RbC2N2I3 (Pmmn)
functional: DFT-r2SCAN
remark: doubtful: it includes the strain energy of another functional's geometry
energy of formation: -0.14 eV per atom

Ga4AsP2Sb (I-4)
functional: DFT-PBEsol
energy of formation: -0.29 eV per atom

NaInTiF6 (P312)
functional: PET-MAD-S 1.6 (machine-learned potential)
energy of formation: -3.18 eV per atom

HfZr3Ni2 (P4mm)
functional: mBEEF
energy of formation: -0.29 eV per atom

Ga4PAs3 (Pmm2)
functional: PET-OMat-S (machine-learned potential)
energy of formation: -0.35 eV per atom

AuCu3 (Pmmm)
functional: DFT (LDA)
energy of formation: -0.02 eV per atom
experiment: AuCu3 (Pm-3m): formation enthalpy = -28.45 kJ/mol, or -0.07372 eV/atom (quoted from Orr)

Co2RhAl (P4/mmm)
functional: DFT-PBEsol
energy of formation: -0.27 eV per atom

MgSn3O4 (Pmm2)
functional: optB88-vdW
remark: doubtful: it includes the strain energy of another functional's geometry
energy of formation: -1.77 eV per atom

In2Ga3N3Sb2 (R3m)
functional: r2SCAN+SOC
energy of formation: -0.08 eV per atom

Ag2B2TeS2Se (C2)
functional: DFT-PBEsol
energy of formation: -0.11 eV per atom

TaNbAsN (Pc)
functional: DFT-PBEsol
energy of formation: -0.63 eV per atom

NiY2SiO6 (R-3)
functional: DFT-PBEsol
energy of formation: -2.80 eV per atom

Bi2Si2O7 (C2/m)
functional: r2SCAN+D3(BJ)-ATM
energy of formation: -2.27 eV per atom

Pb2Sn2Se2STe (Pmmm)
functional: mBEEF
energy of formation: -0.37 eV per atom

RbGeP (R3m)
functional: DFT-r2SCAN
energy of formation: -0.33 eV per atom

MgPtAs (F-43m)
functional: SCAN
energy of formation: -0.81 eV per atom